DFT results

r2SCAN gives MnFe<sub>2</sub>S<sub>4</sub> (manganese iron sulfide) (space group #12) (remark: doubtful: it relaxed to a cell whose proportions differ from the given one's by over 8%) a volume of 15.6 A^3/atom.
r2SCAN gives Ag<sub>2</sub>CdSnSe<sub>4</sub> (silver cadmium tin selenide) (space group #121) a volume of 28.0 A^3/atom.
rev-vdW-DF2 predicts that ordered PtPdTe<sub>3</sub>Se<sub>0.5</sub>S<sub>0.5</sub> (space group #8) has a volume of 24.2 A^3/atom.
PET-OMat-S (machine-learned potential) predicts that Fe<sub>4</sub>Al<sub>3</sub>Si (iron aluminum silicide) (space group #123) has a volume of 11.5 A^3/atom.
LDA gives MgCoNi2C (space group P4/mmm) a volume of 10.3 A^3/atom.
PBEsol predicts that KH3N3C3O3Cl (space group R3m) (remark: doubtful: it relaxed to a cell whose proportions differ from the given one's by over 8%) has a volume of 16.5 A^3/atom.
SOGGA gives Cu<sub>2</sub>GeS<sub>3</sub> (space group #44) (+2.4% uniaxial strain parallel to [001]) a volume of 17.8 A^3/atom.
LDA predicts that tetragonal perovskite PbTiO<sub>3</sub> ((100) plane strained biaxially by +1%) has a volume of 12.1 A^3/atom. Measurements on unstrained PbTiO3 (P4mm) find a volume of 12.63 Å³/atom (diffraction).